Computed values

compound	space group	system	theory	remark	result	experiment
BaAlSnH	P3m1	(11-20)-oriented surface, 9.1 Å thick film	vdW-DF-cx	doubtful: it includes the strain energy of another functional's geometry	surface energy σ 0.90 J/m^2	-
NaAcTe2	R-3m	neutral native actinium interstitial (Ac_i), supercell of 28 atoms	HSEsol	doubtful	total spin magnetic moment of the cell 3 μB	-
CaLa2HfO6	P2_1/c	(010)-oriented surface, 11.9 Å thick film	BEEF-vdW	doubtful: it includes the strain energy of another functional's geometry	surface energy σ 1.04 J/m^2	-
RhPtNi2	P4mm	(110)-oriented surface, 7.5 Å thick film	r²SCAN	doubtful	work function 5.09 eV	-
Ta3Mo2	R-3m	-	r2SCAN+D3(BJ)	-	DOS near E_F (about ±0.4 eV) 0.713 states/eV per atom	-
Ru2Al11Pb	P1	intermediate pair configuration	r²SCAN	doubtful: the average over energy may be far from the value at the Fermi level itself, and can even change the other way	DOS near E_F (about ±0.4 eV) 0.269 states/eV per atom	-
YLuO3	R-3	(0001)-oriented surface, 9.9 Å thick film	r²SCAN	-	surface energy σ 1.60 J/m^2	-
ScS	P63/mmc	(11-20) surface, 5.4 Å film	GGA-PBEsol	-	theoretical electronic band gap 0.00 eV	bulk ScS (Fm-3m): band gap 0 eV (a metal, no gap)
SrRhCoO6	P312	neutral O vacancy, 27-atom cell	r²SCAN	-	total spin magnetic moment of the cell 6 μB; largest atomic spin magnetic moment 0.954 μB	-
Ir4AlIn2Sn3	P2/m	-	PBEsol+SOC	doubtful: it includes the strain energy of another functional's geometry	mixing energy relative to Ir4In3Sn3 and Ir4Al3Sn3 in the P2/m structure -20.65 meV atom⁻¹	-
Sb4Te3	R-3m	palladium substituting for antimony (Pd_Sb) (6-fold site), substituted fraction x = 1/16	mBEEF	-	theoretical HOMO-LUMO energy gap ΔE_HL 0.000 eV	-
Ta4Nb5	P-3m1	(10-10)-oriented surface, 16.1 Å thick film	r²SCAN	-	surface energy σ 2.65 J/m^2	-